Calculated properties

Within DFT (PBEsol), a neutral Pb vacancy in orthorhombic O6 Pb2 Ti1 Zr1 [Pmm2] (30-atom simulation cell) is found to have an avg. 1NN radial relaxation around the defect (+ outward, − inward) of 0.212 Å and a max. displacement of host atoms of 0.784 Å.

Within DFT (PBEsol), the (100) surface of β-NaFeO2-type MgSiN2 (10.6 Å thick) is found to have a conduction band minimum below the vacuum level of 2.63 eV.

Within DFT (PBEsol), substitutional Cl on the S site (site 2 of 3) in orthorhombic ordered SnS1.5Se0.5 [Imm2] (1-in-12 replacement) is found to have a calculated maximum gap around the Fermi energy of 0.436 eV and a calculated occupied-unoccupied gap of 0.000 eV.

The (100) surface of orthorhombic Ag1 Cu2 Sn1 [Pmn21] (6.7 Å thick) was studied in revPBE, where its D(E) averaged from about 0.2 eV below to about 0.2 eV above E_F equals 0.369 states/eV per atom.

Within DFT (PBEsol), the (100) surface of theta-Al2O3 (11.6 Å thick) is found to have a conduction band minimum below the vacuum level of 2.72 eV. In experiments on Al2O3 (phase not stated), the electron affinity is 1.92 eV.

monoclinic Hf1 O1 S3 Sn1 [Cm] was studied in DFT (PBE), where its average volume per atom equals 21.5 Å³/atom.

Within DFT (PBE), tetragonal N1 Nb1 [I41md] is found to have an average volume per atom of 10.9 Å³/atom. In the lab, N1 Nb1 (Fm-3m) shows a volume of 10.52 Å³/atom (diffraction).

Within HSE06@PBE, an atomically thin sheet of monoclinic S6 Sn2 Zr1 [C2/m] (number of layers: 1) is found to have an ionisation energy of 7.23 eV.

Within DFT (PBE), a neutral Sc vacancy in orthorhombic In1 N3 Sc1 Y1 [Pmmm] (24-atom simulation cell) is found to have a maximum atom-resolved spin moment of 0.202 μ_B.

Within DFT (PBE), the (110) surface of tetragonal SiS2 (12.0 Å thick) is found to have a conduction band minimum below the vacuum level of 4.31 eV.

Within PET-OMAD-S (machine-learned potential), hexagonal ordered W0.5Mo0.5B2 [P-6m2] is found to have a modulus of rigidity (Hill average) of 208.6 GPa, an aggregate Young's modulus Y (VRH) of 507.9 GPa, a C11 of 545.6 GPa, a C12 of 140.2 GPa, a C13 of 174.8 GPa and a C33 of 639.7 GPa.

The (010) surface of Hf2TiC3 [Cmmm] (13.5 Å film) was studied in DFT (PBEsol), where its vacuum work function equals 4.29 eV.

cubic BaSnO3 [Pm-3m] was studied in DFT (PBEsol) (remark: doubtful: it includes the strain energy of another functional's geometry), where its formation enthalpy equals -2.26 eV per atom.

trigonal Ge1 Si3 Sn2 [P3m1] was studied in DFT (PBE) (remark: without LO-TO splitting), where its highest Γ-point phonon frequency equals 441 1/cm.

Within PET-OMat-S+D3(BJ) (machine-learned potential), a neutral Ga-on-P antisite defect in 3C-GaP (32-atom simulation cell, P-rich chemical potentials) is found to have an energy of formation of 3.45 eV.

Within PET-OMat-S (machine-learned potential), the (100) surface of SnSi2 [I-4m2] (8.3 Å film, hydrogen-capped) is found to have a surface formation energy with respect to the bulk and H2 molecules of 0.132 J m⁻².

Within DFT (PBEsol), rhombohedral Mo2 Nb2 W3 [R3m] is found to have a D(E) averaged from about 0.4 eV below to about 0.4 eV above E_F of 0.469 states/eV per atom.

The (110) surface of orthorhombic Al3 N2 P1 [Cmc21] (5.0 Å thick) was studied in DFT (PBE), where its surface energy equals 1.16 J m⁻².

The (001) surface of WGe [P213] (7.5 Å film) was studied in DFT (PBE), where its vacuum work function equals 4.26 eV.

trigonal Ga1 S1 Se1 Tl1 [P3m1] was studied in DFT-LDA, where its calculated occupied-unoccupied gap equals 0.078 eV.

Within DFT (r2SCAN), the (100) surface of monoclinic Al5 Ni1 [C2/m] (13.3 Å thick) (remark: doubtful: it includes the strain energy of another functional's geometry) is found to have a surface energy of 0.93 J m⁻².

The (0001) surface of hexagonal Mo1 Pb2 [P6222] (15.1 Å thick) was studied in DFT (PBEsol), where its vacuum work function equals 4.13 eV.

The (101) surface of TlSe-type InTlTe2 [I4/mcm] (8.1 Å thick) was studied in optB88-vdW (remark: doubtful: the cells may differ in a second way, such as a distortion that only some of them made, so their differences needn't come from the stated change), where its calculated band-gap energy equals 0.95 eV. When bulk InTlTe2 (I4/mcm) is measured, the band gap is 0.86 eV (indirect).

orthorhombic ordered Sn0.5Si0.5O2 [Pmn21] was studied in DFT (PBEsol), where its total (electronic + ionic) dielectric constant equals 12.9.